layered hexagonal AlN(11-20) [P63/mmc], 13.2 Å film
functional: RPBE
electron affinity: 2.3 eV
experiment: AlN (phase not stated): electron affinity = 1.9 eV (clean surface, approximate)

CoB [Pnma]
functional: PBEsol
remark: doubtful
density of states within about 0.2 eV of the Fermi level: 0.180 states/eV per atom

CrAsBr [P3m1], two-dimensional structure, 4 layers
functional: LDA
remark: doubtful
density of states within about 0.2 eV of the Fermi level: 0.242 states/eV per atom
spin polarisation near the Fermi level: 53.60 %

ordered Sc0.5In0.5N [P-4m2]
functional: LDA
volume: 15 Å³/atom

aluminum gallium selenide Al5GaSe6, two-dimensional structure
functional: PBEsol
calculated band gap: 2.0 eV

Cd3S2Se [P-3m1], (11-20) surface, 3.9 Å film
functional: r2SCAN
ionization energy: 5.6 eV

In [Cmcm]
functional: PBEsol
density of states within about 0.4 eV of the Fermi level: 0.468 states/eV per atom
Drude plasma energy (mean over directions): 10.14 eV
resistivity times mean free path, ρλ (mean over directions): 7.310 10⁻¹⁶ Ω m²
experiment: In (I4/mmm): plasma energy = 10.9 eV (unrestricted Drude plus two-Lorentz fit)

montroydite (HgO) [Pnma], neutral vacant Hg site, 32-atom cell, Hg-rich
functional: PET-OMAD-S+D3(BJ) (machine-learned potential)
formation energy: 2.4 eV

P-AuBr, two-dimensional structure, 3 layers
functional: PBE0@PBE
calculated band gap: 3.2 eV

barium calcium fluoride Ba2CaF6 [P-3m1], (11-20)-oriented surface, 8.5 Å film
functional: PBEsol
ionization energy: 6.5 eV

lanthanum rhodium silicide LaRhSi3 [I4mm], (100)-oriented surface, 8.5 Å film
functional: SevenNet-0 (machine-learned potential)
surface energy: 0.9 J/m2

ytterbium bismuth antimonide YbBiSb [Amm2], Si substitutional on Sb (next to 4 Bi, 2 Sb and 6 Yb), 1 in 12
functional: PBE
lattice constant a: 4.486 Å
lattice constant b: 4.574 Å
lattice constant c: 16.72 Å
mean distance from the doped site to its 12 nearest neighbours: 3.442 Å
change in volume per atom: -0.945 %

calcium chloride CaCl2 [Fm-3m], neutral vacant Cl site, 24-atom cell, Cl-rich
functional: MACE-MPA-0+D3(BJ) (machine-learned potential)
formation energy: 3.4 eV

RuFe2Ni [P4/mmm], (110) surface, 6.3 Å film
functional: r2SCAN
work function: 4.8 eV

β-Sn3N4 [P63/m]
functional: r2SCAN
lattice constant a: 8.855 Å
lattice constant c: 3.440 Å

zirconium molybdenum phosphide ZrMoP2 [Imm2]
functional: PET-OMat-S (machine-learned potential)
shear modulus (Hill average): 81.49 GPa
Young's modulus (Hill average): 208.4 GPa
Poisson's ratio (Hill average): 0.279
longitudinal speed of sound in a polycrystal: 6.495 km/s
transverse speed of sound in a polycrystal: 3.596 km/s
elastic Debye temperature: 469.3 K

Ga2BAsSb2 [Imm2], (100) surface, 5.9 Å film
functional: PBEsol
density of states within about 0.2 eV of the Fermi level: 0.235 states/eV per atom

cesium lead tin chloride Cs2PbSnCl6 [Fm-3m]
functional: r2SCAN
density: 3.771 g/cm³
mean distance to the nearest neighbour: 3.023 Å
lattice constant a: 11.23 Å
mean distance from Cl to its 2 nearest neighbours: 2.808 Å

CaGe, (001) film, about 8 Å thick, with La for the outermost Ca
functional: LDA
mean distance to the nearest neighbour: 2.787 Å
height between the outermost atoms: 6.210 Å
distance from a replaced site to the nearest atom of the rest of the film: 3.080 Å

ordered In0.5Ga0.5Se, two-dimensional structure
functional: PBE0@PBE
calculated widest gap near the Fermi level: 2.921 eV
calculated gap between filled and empty levels: 2.921 eV

BeBrCl [Ima2]
functional: r2SCAN+D3(BJ)
mean distance from Br to its 2 nearest neighbours: 2.190 Å

ordered Na0.5Li2.5Sb [P3m1]
functional: PBEsol
hole mass (harmonic mean over directions): 0.422 m_e
shear modulus (Hill average): 20.87 GPa
Young's modulus (Hill average): 50.05 GPa
highest zone-centre vibration of the computed cell: 386.0 cm⁻¹
energy of mixing from Na3Sb and Li3Sb in the P63/mmc structure: 15.11 meV/atom
Poisson's ratio (Hill average): 0.199

K-Hg compound KHg2, (110) thin film, about 11 Å thick, with In for the outermost Hg
functional: vdW-DF-cx
work function: 3.2 eV

magnesium zinc sulfide MgZn5S6 [P31m]
functional: PBEsol
highest zone-centre vibration of the computed cell: 360.3 cm⁻¹
energy of mixing from ZnS and MgS in the P63mc structure: 5.884 meV/atom